DFT results

compound  space group  case  functional  result  experimental value
AlLiSi  F-43m, cubic  -  r2SCAN with the gap of HSE06, with independent particles  extinction coefficient k of the film at 365 nm 3.80; film RI at 365 nm 5.46  -
Sn2ThN  P4/nmm, tetragonal  -  r2SCAN+rVV10  formation energy from the elements -1.03 eV/atom  -
bismuth indate  R3c, rhombohedral  -  r2SCAN+rVV10  G 33 GPa; Young's modulus 90 GPa  -
Pd3Cu2O5  P42/m, tetragonal  -  r2SCAN+U  incompressibility 173 GPa  -
CoCuO2 delafossite  -  temperature: 300  Boltzmann equation in r2SCAN  κ_l,avg at T = 300 K (r²SCAN) 110.5 W m-1 K-1; lowest principal lattice thermal conductivity at 300 K from the phonon Boltzmann equation with r2SCAN force constants 110.25 W m-1 K-1; lattice thermal conductivity anisotropy ratio κ_max/κ_min at 300 K (BTE, r2SCAN) 1.01; average phonon linewidth-to-frequency ratio at 300 K from the Boltzmann transport equation with r2SCAN 1.24 %; off-diagonal fraction κ_OD/κ_L at 300 K (BTE, r2SCAN) 0.09 %  -
ScTaO4  I41/a  -  r2SCAN meta-GGA  static relative permittivity 45.8  -
ordered W0.5Mo0.5S2  P-6m2, hexagonal  -  HSE06 hybrid DFT  calculated direct gap E_g^dir 1.90 eV  W0.5Mo0.5S2 (alloy, P63/mmc): smallest direct gap 1.92 eV (80 K, reflectance)
BHSe  P63mc  -  HSE06+D3  calculated energy gap 4.06 eV  -